Calculated properties

Calculations on chalcopyrite AgGaS₂ (on the r2SCAN structure) with r2SCAN with independent particles and HSE06's gap, at 589 nm yield a refractive index of 2.60 and a birefringence of 0.0325. In experiments on it, the refractive index is 2.4 (chalcopyrite, mid-infrared) and the size of the birefringence is 0.054 (ne < no). Calculations on tetragonal BiOBr (space group P4/nmm) (on the r2SCAN+rVV10 structure) with r2SCAN0 yield a calculated band gap of 3.99 eV. In experiments on BiOBr (P4/nmm), the band gap is 2.6 eV (approximate value). With r2SCAN+D4, we obtain for Ca₂CuO₃ (space group Immm, no. 71) a lattice constant a of 3.234 Å, a lattice constant b of 3.766 Å and a lattice constant c of 12.118 Å. Experimentally, it has a = 3.259, b = 3.779, c = 12.239 Å (diffraction, on the paper's own axes). Calculations on orthorhombic CuFe₂S₃ with rVV10 yield an isotropic shear modulus of 22.9 GPa, an isotropic Young's modulus of 61.7 GPa, an isotropic Poisson's ratio of 0.347, an elastic constant C11 of 112 GPa, an elastic constant C12 of 50.3 GPa and an elastic constant C13 of 45.4 GPa. With revPBE, we obtain for EuAuSb (space group P63/mmc) a net magnetic moment of 2.33 μB per atom. When it is measured, the saturation moment per atom is 2.273 μB (single crystal, in a saturating field, in the basal plane, Isothermal magnetization at 2 K). Calculations on rock-salt CaSe (space group Fm-3m) with MACE-MPA-0 (a learned potential that was trained on PBE), at its own relaxed structure and not DFT's yield a formation energy of -2.04 eV per atom. Experimentally, it has a formation enthalpy of -368.4 kJ/mol. With BLYP, we obtain for smithsonite (ZnCO₃) a formation energy of -1.40 eV per atom. When ZnCO3 (R-3c) is measured, the formation enthalpy is -812.78 kJ/mol (298.15 K). With LAK, we obtain for Sr(OH)₂ (space group Pnma, no. 62) a formation energy of -2.00 eV per atom. As measured, it has a formation enthalpy of -228.7 kcal/mol (298 K). Calculations on rock-salt PbSe with revPBE (remark: too near zero to be told from an imaginary frequency) yield a TO phonon at Γ of 6.59 cm⁻¹. Measurements on PbSe (Fm-3m) find a zone-centre TO phonon of 44 cm⁻¹ (NaCl type, 77 K). With DFT-PBEsol, we obtain for SrAuSi3 (space group I4mm) a lattice constant a of 4.391 Å and a lattice constant c of 9.861 Å. As measured, it has a = 4.409, c = 9.947 Å. Calculations on zircon-type YAsO₄ (on the r2SCAN structure) with PBE0 yield a calculated least direct gap of 6.87 eV. Calculations on hcp Re (space group P63/mmc) with DFT-r2SCAN yield a cohesive energy of 7.39 eV per atom. Measurements on it find a cohesive energy of 769.9 kJ/mol (atomisation enthalpy at 298 K). With PBE+D3, we obtain for α-NbO₂ a bulk modulus of 222 GPa. In experiments on it, the bulk modulus is 236 GPa (distorted rutile (alpha), single crystal, ultrasonic measurements). With G0W0 from r2SCAN, we obtain for CaTa₄O₁₁ (space group P6₃22, no. 182) (on the r2SCAN structure) a calculated least direct gap of 5.60 eV. As measured, CaTa4O11 (P6322) has a band gap of 4.5 eV (optical transmission). With DFT-r2SCAN, we obtain for orthorhombic LiBH₄ a volume of 8.6 Å³ per atom. With G0W0 from PBE, we obtain for TlInP2Se6 (space group P-1) (on the r2SCAN+rVV10 structure) a calculated band gap of 2.30 eV. With DFT-PBE, we obtain for MnPd (space group Pm-3m, no. 221) a volume of 14.6 Å³ per atom. Measurements on it find a volume of 15.63 Å³/atom (diffraction). Calculations on ZrPd (space group Cmcm) with r2SCAN+D4 yield a formation energy of -0.67 eV per atom. Experiment gives ZrPd (Cm) a formation enthalpy of -122.6 kJ/mol (high-temperature mixing calorimetry at 1400 K). With DD-r2SCANH with spin-orbit coupling, we obtain for InP (on the r2SCAN+rVV10 structure) a calculated band gap of 1.53 eV. Measurements on InP (F-43m) find a band gap of 1.35 eV (300 K). Calculations on rock-salt YSb with vdW-DF3-opt2 yield a formation energy of -1.23 eV per atom. In the lab, YSb (Fm-3m) shows a formation enthalpy of -249.3 kJ/mol (powder, high-temperature direct synthesis calorimetry). With r2SCAN+D4, we obtain for Ta3N5 (space group Cmcm) a formation energy of -1.33 eV per atom. In experiments on Ta3N5 (Cmcm), the formation enthalpy is -849.8 kJ/mol (powder, high-temperature oxide melt drop solution calorimetry). Calculations on C15 TaV₂ with OFR2 yield an isotropic shear modulus of 34.0 GPa, an isotropic Young's modulus of 96.7 GPa, an isotropic Poisson's ratio of 0.424, an elastic constant C11 of 268 GPa, an elastic constant C12 of 184 GPa and an elastic constant C13 of 184 GPa. Experiment gives it a shear modulus of 47.8 GPa (10 K, resonant ultrasound spectroscopy) and a Poisson's ratio of 0.375 (300 K, resonant ultrasound spectroscopy). Experiment gives TaV2 (alloy, Im-3m) a Young's modulus of 143.8 GPa (295 K, resonant ultrasound spectroscopy). With r2SCANh, we obtain for Cr₂SiO₄ (space group Fddd, no. 70) a lattice constant a of 5.674 Å, a lattice constant b of 9.669 Å and a lattice constant c of 11.128 Å. Experiment gives it a = 5.701, b = 9.585, c = 11.165 Å (diffraction, on the paper's own axes). Calculations on CePO4 (space group P21/c) with AM05 yield a lattice constant a of 6.432 Å, a lattice constant b of 7.022 Å, a lattice constant c of 8.184 Å and a cell angle β of 125.98 degrees. Experiment gives it b = 7.025 Å (powder X-ray diffraction, on the paper's own axes). Calculations on Rb3Nb2AsSe11 (space group Cc) with r2SCAN+D3 yield a calculated least direct gap of 1.52 eV. With DFT-HSE06, we obtain for tetrahedrite Cu₁₂Sb₄S₁₃ (on the r2SCAN structure) a calculated band gap of 0.00 eV. With DFT-HSE06, we obtain for spinel CoCr₂O₄ (on the r2SCAN+D4 structure) (remark: on the structure from r²SCAN+D4) an electronic permittivity of 4.74. With PBE0, we obtain for RbCuZrSe3 (space group Cmcm) a lattice constant a of 3.914 Å, a lattice constant b of 15.424 Å and a lattice constant c of 10.216 Å. Experiment gives it a = 3.895 Å (single crystal, 293 K, single-crystal X-ray diffraction, on the paper's own axes). Calculations on wolframite-type MnWO₄ with optB88-vdW, under hydrostatic pressure yield a bulk modulus of 129 GPa. When it is measured, the bulk modulus is 131 GPa (single crystal, high-pressure single-crystal diffraction of Macavei and Schulz). Calculations on CoFe2O4 (space group Imma) with revPBE+D3 (remark: D3 may have made this false) yield a lattice constant a of 5.920 Å, a lattice constant b of 5.815 Å and a lattice constant c of 8.344 Å. With r2SCAN0, we obtain for double perovskite Ba₂CoWO₆ a calculated band gap of 4.29 eV. Measurements on it find a band gap of 2.46 eV (powder, diffuse reflectance). With DFT-PBE, we obtain for La₂O₂(SO₄) (space group C2/c, no. 15) a lattice constant a of 14.494 Å, a lattice constant b of 4.321 Å, a lattice constant c of 8.458 Å and a cell angle β of 107.12 degrees. In the lab, it shows a = 14.362, b = 4.288, c = 8.391 Å (single crystal, single-crystal diffraction, on the paper's own axes).